First-principles data

Within r2SCAN meta-GGA, GeY2O4 (#139) is found to have a volume of 13.2 Å^3/atom. In2Al3P5 (Imm2) (+2% biaxial strain in the (100) plane, other dimensions held) was studied in DFT (PBEsol), where its frequency of the lowest Γ-point optical mode (negative values denote imaginary frequencies) equals 63.70 1/cm. SnSi5C6 (R3) (-2.25% uniaxial strain along [1-100], other dimensions held) was studied in PET-OMat-S (machine-learned potential), where its E(ε) − E(0) equals 7.866 meV per atom and its applied uniaxial stress (σ > 0 for tension) equals -10.08 GPa. Within DFT (PBE), RuNiGe2 (#123) is found to have a volume of 13.6 Å^3/atom. Within DFT (PBE), MnNiCl4 (#65) ([001]–[010] shear strain: +1.5%) is found to have a magnetic moment of 0.50 μ_B/atom. MoSSe (P63mc) (+1.6% uniaxial strain along [1-100], other dimensions held) was studied in PET-OMat-S+D3(BJ) (machine-learned potential) (remark: without LO-TO splitting), where its top zone-centre optical mode equals 436 1/cm. Experimentally, MoSSe (Janus 2H-type monolayer, P3m1) has a highest zone-centre phonon of 441 cm⁻¹ (monolayer, 298 K, Raman). HfZr (#187) was studied in DFT (PBEsol) (remark: without LO-TO splitting), where its top zone-centre optical mode equals 135 1/cm. Within DFT-LDA, NbWS2Se2 (Cm) (remark: doubtful: it includes the strain energy of another functional's geometry) is found to have a formation energy per atom of -0.93 eV per atom. Within PBE+D3(BJ), Pd3In2AlI2 (#119) is found to have a formation energy per atom of -0.46 eV per atom. Within DFT (PBEsol), PtNi3SiGe3 (#6) ((001)-plane biaxial strain: -3%) is found to have a calculated energy gap of 0.00 eV. LiScAlNbO6 (Pm) was studied in vdW-DF-cx, where its formation energy per atom equals -3.09 eV per atom. AgCuMn2As2 (Pm) was studied in DFT-LDA (remark: doubtful: it includes the strain energy of another functional's geometry), where its formation energy per atom equals 0.06 eV per atom. Within PET-OMat-S (machine-learned potential), Zn7Se2Te5 (#160) is found to have an elastic stiffness c44 of 18.37 GPa, a Poisson's ratio ν_H in the Hill approximation of 0.292, a longitudinal sound velocity v_l (polycrystalline) of 3.702 km s⁻¹, a transverse sound velocity v_t of the polycrystalline aggregate of 2.005 km s⁻¹ and a θ_D from elastic constants of 219.8 K. A 2D sheet of InGaTe2 was studied in PW91 (remark: doubtful: the result may have an error that comes from the set-up or the analysis), where its effective mass of electrons equals 0.18 mₑ. Within SevenNet-0 (machine-learned potential), LuPtBi (#131) is found to have a formation energy per atom of -0.83 eV per atom. Within MACE-MPA-0 (machine-learned potential), CdMg2ZnTe4 (#8) is found to have a volume of 34.0 Å^3/atom.